Computed values

We ran PBEsol on an Y5RuIr4(1 1 0) slab [P4/mmm] (9.6 Å film) and found that its surface energy per unit area is 1.58 J/m².
When Zr substituting for Y in LaYAgZn [P4mm] (1 in 8) is calculated with r2SCAN, the mean density of states in a window of roughly ±0.4 eV centred on EF is 0.871 states/eV per atom.
We ran r2SCAN+D3(BJ) on a neutral Zn-on-Mg antisite in MgZnSiO4 [Pmc21] (28-atom cell) and found that its calculated widest band gap in the vicinity of the Fermi level is 4.046 eV and its calculated energy separation between the highest filled and lowest empty states is 4.046 eV.
When LaRh4Ge2 [P4_2/mnm] is calculated with PBEsol, the C33 is 286.6 GPa, the C44 is 78.98 GPa, the Poisson's ratio from the Hill-averaged bulk and shear moduli is 0.335, the longitudinal wave velocity of the polycrystalline aggregate is 5.208 km s⁻¹, the aggregate shear-wave velocity VS is 2.596 km s⁻¹ and the Debye temperature from elastic constants is 341.0 K.
We ran HSE06 on orthorhombic PtSi [Pnma] (remark: doubtful: it includes the strain energy of another functional's geometry) and found that its formation energy is -0.80 eV per atom. In experiments on it, the formation enthalpy is -120 kJ/mol (298.15 K).
When a Ni-for-Ag substitution (Ni_{Ag}) (next to 6 Al and 3 Y) in YAgAl [P31m] (1 in 9) is calculated with PBEsol, the mean density of states in a window of roughly ±0.4 eV centred on EF is 0.620 states/eV per atom.
When a neutral N-on-Si antisite in Ti4AuSiN2 [P-6m2] (32-atom cell) is calculated with r2SCAN, the average outward displacement of the defect's nearest neighbors is -0.026 Å and the largest host-atom relaxation distance is 0.102 Å.
When Nb2VMo [Fm-3m] is calculated with HSEsol, the mean density of states in a window of roughly ±0.4 eV centred on EF is 1.025 states/eV per atom.
When half-Heusler ZrPdGe is calculated with MACE-MPA-0+D3(BJ) (machine-learned potential), the mean atomic volume is 18.9 Å^3/atom.
When a Cd-for-Al substitution (Cd_{Al}) (12-fold site) in CaRhAl5 [P4/mmm] (1 in 20) is calculated with SOGGA11, the mean density of states in a window of roughly ±0.4 eV centred on EF is 0.385 states/eV per atom.
When Ti4Rh4As3P [P-43m] is calculated with vdW-DF3-opt2, the formation energy is -0.90 eV per atom.
When Ti2Ir2SiGe [P-6m2] is calculated with PET-MAD-S 1.6 (machine-learned potential), the isotropic shear modulus μ (Hill approximation) is 64.27 GPa, the E_VRH is 171.1 GPa, the C11 is 319.8 GPa, the C12 is 219.6 GPa, the C13 is 52.74 GPa and the C33 is 279.5 GPa.
We ran PBEsol on CsLiMoO4 (caesium lithium molybdate) [P6_3] and found that its mean atomic volume is 19.1 Å^3/atom.
When an I-for-Cl substitution (I_{Cl}) (site 1 of 2) in Ag2PbSnCl6 [R3] (1 in 24) is calculated with PBEsol, the substitution energy is 0.55 eV.
When an Ir-for-Cu substitution (Ir_{Cu}) in 2H-ScCuO2 [P6_3/mmc] (1 in 8) is calculated with HSE06 (remark: doubtful), the calculated widest band gap in the vicinity of the Fermi level is 1.530 eV. As measured, undoped ScCuO2 (phase not stated) has an optical gap of 3.3 eV.
We ran r2SCAN on a Ru-for-Mn substitution (Ru_{Mn}) in L21 Co2MnGa (1 in 8) and found that its mean density of states in a window of roughly ±0.4 eV centred on EF is 0.714 states/eV per atom, its spin polarization around the Fermi energy is 3.35 %, its total spin magnetic moment of the cell is 35.68 μB and its largest atomic spin magnetic moment is 3.066 μB.
When a Sn2Si5(0 0 1) slab [C2/m] (9.2 Å film, hydrogen-capped) is calculated with r2SCAN, the calculated electronic band gap is 0.78 eV.
We ran r2SCAN on a Pd-for-Au substitution (Pd_{Au}) (site 1 of 3) in La2Au4Al3Si [P-4m2] (1 in 16) and found that its mean density of states in a window of roughly ±0.4 eV centred on EF is 0.471 states/eV per atom.
When a neutral Sb-on-Se antisite (Sb_{Se}) in CuSbSe [Pnma] (24-atom cell, from the pure elements) is calculated with HSE06 (remark: doubtful: it includes the strain energy of another functional's geometry), the defect formation enthalpy ΔHf is 1.37 eV.
When a neutral Au self-interstitial (Au_{i}) in Sr2Au3Zn4Al [P-4m2] (30-atom cell, from the pure elements) is calculated with r2SCAN+SOC (remark: doubtful: it includes the strain energy of another functional's geometry), the defect formation enthalpy ΔHf is 0.48 eV.
We ran PET-OMat-S (machine-learned potential) on a neutral Ca-site vacancy (V_{Ca}) in Ca6Mg2N [Fm-3m] (36-atom cell, from the pure elements) and found that its defect formation enthalpy ΔHf is 1.11 eV.
When a neutral Sb-site vacancy (V_{Sb}) (site 2 of 2) in Bi2Sb2STe5 [Cm] (30-atom cell) is calculated with r2SCAN-L, the calculated widest band gap in the vicinity of the Fermi level is 0.744 eV and the calculated energy separation between the highest filled and lowest empty states is 0.000 eV.
When PtPdTe4 [C2/m] is calculated with MACE-MPA-0 (machine-learned potential), the mean atomic volume is 25.8 Å^3/atom.
We ran vdW-DF3-opt2 on a Nb4Ru5Zn(1 0 1) slab [P4/mmm] (12.3 Å film) and found that its mean density of states in a window of roughly ±0.2 eV centred on EF is 0.627 states/eV per atom.